DFT results

GFN1-xTB (tight binding) run on InGaN2 in P3m1, -0.5% uniaxial strain along [11-20] (remark: without LO-TO splitting) finished: highest zone-center phonon frequency = 466 cm⁻¹
PBEsol run on In2PAs in P-4m2 (remark: without LO-TO splitting) finished: highest zone-center phonon frequency = 295 cm⁻¹
PET-MAD-S 1.6+D3(BJ) (machine-learned potential) run on CdZnF4 in Cmmm, at 6 GPa (remark: without LO-TO splitting) finished: highest zone-center phonon frequency = 552 cm⁻¹
PBE run on θ-TaN in P-6m2 (remark: without LO-TO splitting) finished: highest zone-center phonon frequency = 529 cm⁻¹
revPBE+D3(BJ) run on trigonal Se in P3121, biaxially strained by +2.4% in the (0001) plane (remark: without LO-TO splitting) finished: highest zone-center phonon frequency = 208 cm⁻¹ [observed: unstrained Se (trigonal, P3121): highest zone-centre phonon = 233 cm⁻¹ (vibrational spectroscopy)]
PET-OMAD-S+D3(BJ) (machine-learned potential) run on trigonal PbSnP2 in P3m1 (remark: without LO-TO splitting) finished: highest zone-center phonon frequency = 371 cm⁻¹
PBE run on rhombohedral ZnGeN2 in R3m, biaxially strained by -1.6% in the (0001) plane (remark: without LO-TO splitting) finished: highest zone-center phonon frequency = 735 cm⁻¹ [observed: unstrained ZnGeN2 (Pna21): highest zone-centre phonon = 785.9 cm⁻¹ (single crystal, polarized micro-Raman)]
PET-OMat-S (machine-learned potential) run on cristobalite-type GeO2 in P41212 (remark: without LO-TO splitting) finished: highest zone-center phonon frequency = 890 cm⁻¹ [observed: GeO2 (rutile, P42/mnm): highest zone-centre phonon = 870 cm⁻¹ (B2g Raman)]
MACE-MPA-0 (machine-learned potential) run on tetragonal YScGaN3 in I4mm (remark: without LO-TO splitting) finished: highest zone-center phonon frequency = 574 cm⁻¹
PET-OMAD-S (machine-learned potential) run on tetragonal NbAs in I41md, biaxially strained by -2% in the (001) plane (remark: without LO-TO splitting) finished: highest zone-center phonon frequency = 284 cm⁻¹ [observed: unstrained NbAs (non-centrosymmetric body-centred tetragonal (NbAs type), I41md): highest zone-centre phonon = 268.2 cm⁻¹ (single crystal, 300 K, polarized micro-Raman)]
rev-vdW-DF2 run on zinc-blende Si0.5Ge0.5 in F-43m (remark: without LO-TO splitting) finished: highest zone-center phonon frequency = 396 cm⁻¹ [observed: Si0.5Ge0.5 (diamond-type random alloy, Fd-3m): highest zone-centre phonon = 490 cm⁻¹ (film, 300 K, Raman scattering)]
PBE run on monoclinic Ge4SSeTe2 in P2/m (remark: without LO-TO splitting) finished: highest zone-center phonon frequency = 172 cm⁻¹